[HSEsol] CsRbPb2I6 in Fm-3m: magnetic moment per atom = 0.0 Bohr magnetons per atom
[r²SCAN+rVV10] Ba2NiF6 in No. 139: shear modulus = 37 GPa, elastic modulus (E) = 94 GPa
[DFT-HSE06] Cd3TeO6 in No. 14: calculated band gap E_g = 2.4 eV
[r²SCAN+U+rVV10] Cs3Fe2Cl7F2 in No. 8: maximum local moment m_max = 3.96 μB, net magnetization = 0.00 T, E(lowest non-FM order) − E(FM) = -15 meV per magnetic atom
[DFT-r2SCAN] GdPtP in P-6m2: crystallographic density D_x = 10.92 g/cm^3, energy relative to competing phases = -101 meV atom⁻¹, cohesive energy (E_coh) = 5.85 eV per atom, electronic density of states at the Fermi level N(E_F) = 0.28 per eV per atom
[DFT-r2SCAN] ordered Na2.5Li0.5Sb in No. 115: magnetic moment per atom = 0.0 Bohr magnetons per atom
[DFT-r2SCAN] LaPd2Al3 in No. 191: calculated band gap E_g = 0.0 eV [measured: band gap 0 eV (a metal, no gap)]
[r²SCAN+U] Cu2Mn5O12 in No. 2: crystallographic density D_x = 4.63 g/cm^3, energy relative to competing phases = 52 meV atom⁻¹
[r²SCAN+rVV10] Cs2ZnCl2F2 in No. 62: cell volume per atom = 26 A^3/atom
[DFT-r2SCAN] Mn2Co4InSb in No. 123: magnetic moment per atom = 1.3 Bohr magnetons per atom
[r²SCAN+U] Ba7Mn2O9 in No. 2: crystallographic density D_x = 5.84 g/cm^3
[DFT-r2SCAN] Rb2ThSi3O9 in No. 176: magnetic moment per atom = 0.0 Bohr magnetons per atom
[DFT-r2SCAN] EuSeO4 in No. 88: cell volume per atom = 14 A^3/atom
[DFT-r2SCAN] SrMnGe in No. 129: crystallographic density D_x = 4.94 g/cm^3, energy relative to competing phases = -67 meV atom⁻¹, cohesive energy (E_coh) = 3.54 eV per atom
[DFT-r2SCAN] Li2SiTeO6 in No. 146: shear modulus = 143 GPa, elastic modulus (E) = 341 GPa
[r²SCAN+U] CsMnF5 in No. 71: E_f = -2.7 eV per atom